DFT results

When AlHf2Si2 (Immm, No. 71) is calculated with DFT-HSE06, the bulk modulus is 147 GPa.
When GaAlAs2 (P3m1) (+0.5% biaxial strain in the (0001) plane) is calculated with DFT-r2SCAN, the strain normal to the (0001) plane is -0.192 %.
When Bi4CdIn4S (R3m, No. 160) is calculated with DFT-r2SCAN, the formation energy is -0.2 eV/atom.
When C2GaInSc4 (P-6m2, No. 187) is calculated with r2SCAN-L, the formation energy is -0.7 eV/atom.
We ran vdW-DF-C09 on AgLuMg2 (F-43m, No. 216) and found that its formation energy is -0.1 eV/atom.
We ran r2SCAN+SOC on Al3CuSi2Zr3 (P-62m, No. 189) and found that its computed band gap is 0.0 eV.
We ran DFT-r2SCAN on CaAu2GeS2Se2 (C2) (remark: without LO-TO splitting) and found that its highest zone-center phonon is 360 cm-1.
We ran DFT-HSE06 on O3PtSr (Cmcm, No. 63) and found that its lowest optical phonon at the zone centre (negative if imaginary) is 106.9 cm⁻¹.
We ran SevenNet-l3i5 (machine-learned potential) on α-Ti and found that its volume is 17 Å³/atom. Experimentally, it has a volume of 17.66 Å³/atom (diffraction).
We ran r2SCAN-L on PdRh2Zr (P4/mmm, No. 123) and found that its formation energy is -0.7 eV/atom.
We ran DFT-PBEsol on Ti4SnN2O (P-6m2) and found that its volume is 12 Å³/atom.
When alpha-O2Pb (Pbcn, No. 60) ([100] axis strained uniaxially by +0.5%) is calculated with DFT-PBEsol, the volume is 14 Å³/atom. Experimentally, unstrained O2Pb (Pbcn) has a volume of 13.49 Å³/atom (diffraction).
When CuNi4Sc (F-43m, No. 216) is calculated with SevenNet-0 (machine-learned potential), the formation energy is -0.3 eV/atom.
We ran DFT-PBEsol on AsC2SeZr4 (P-6m2, No. 187) (remark: without LO-TO splitting) and found that its highest zone-center phonon is 544 cm-1.
We ran DFT-PBEsol on monoclinic BaBiO3 (C2/m, No. 12) ((001) biaxial strain, ε = -1%) (remark: doubtful: the gap is so narrow that the bands may be crossed or inverted) and found that its computed band gap is 0.1 eV.
We ran DFT (LDA) on AgCl6InRb2 double perovskite (remark: doubtful) and found that its mean electronic relative permittivity is 3.787 and its long-wavelength refractive index (mean over directions) is 1.946.
We ran DFT-r2SCAN on BeSSe5Zn5 (Pm, No. 6) and found that its computed band gap is 2.2 eV.
When Br6SrTh (C2/m, No. 12) (fixed CaThBr6 cell) is calculated with r2SCAN+D3(BJ) (remark: without LO-TO splitting), the highest zone-center phonon is 204 cm-1.
When Al3CuNi2 (P-3m1, No. 164) is calculated with DFT-r2SCAN, the volume is 12 Å³/atom.
We ran DFT-r2SCAN on HgSe6Sn5 (C2/m, No. 12) and found that its density is 6.596 g/cm³, its mean distance to the nearest neighbour is 2.953 Å, its lattice constant a is 7.303 Å, its lattice constant b is 12.68 Å, its lattice constant c is 7.305 Å and its β of the conventional cell is 109.2 °.
When F6RhZn (R-3, No. 148) ((0001) biaxial strain, ε = +1.6%) is calculated with SevenNet-0 (machine-learned potential), the energy relative to the unstrained cell is 0.502 meV/atom and the mean in-plane stress, positive in tension is 0.337 GPa.
We ran rVV10 on CuRh (Pm-3m, No. 221) and found that its formation energy is 0.1 eV/atom.
We ran DFT-HSE06 on VMoSe2Te2 (P-6m2) and found that its magnetic moment is 0.2 μB/atom.
When AgRbTe (P63/mmc, No. 194) is calculated with SCAN, the electron effective mass is 0.08 m_e.
We ran DFT-HSE06 on AsCoPd (F-43m, No. 216) (fixed RuPdAs cell) (remark: doubtful: the cells may be in different spin or electronic states, so their differences needn't come from the stated change; without LO-TO splitting) and found that its highest zone-center phonon is 227 cm-1.
We ran DFT-HSE06 on Mg2P2Sr (I4/mmm, No. 139) and found that its volume is 23 Å³/atom.
We ran HISS on FeO3Ti (Amm2, No. 38) (remark: without LO-TO splitting) and found that its highest zone-center phonon is 702 cm-1. As measured, FeO3Ti (ilmenite, R-3) has a highest zone-centre phonon of 681.7 cm⁻¹ (300 K, Raman spectroscopy).
When BiO3Sb (Pna21, No. 33) is calculated with DFT-r2SCAN, the volume is 18 Å³/atom.
When PdTa (P4/nmm, No. 129) ([100] axis strained uniaxially by +0.8%) is calculated with DFT-HSE06, the computed band gap is 0.0 eV.
We ran rigid-ion Morse (force field) on FeLiO6Ti2 (R3, No. 146) (remark: not the ground state) and found that its lowest optical phonon at the zone centre (negative if imaginary) is 224.4 cm⁻¹.
We ran PET-OMat-S (machine-learned potential) on tetragonal Si2Y ((001) biaxial strain, ε = +1.5%) and found that its volume is 19 Å³/atom. Measurements on unstrained Si2Y (P6/mmm) find a volume of 17.71 Å³/atom (diffraction).
When Ba4SrAu2S7O (Cm) is calculated with PET-MAD-S 1.6 (machine-learned potential), the volume is 26 Å³/atom.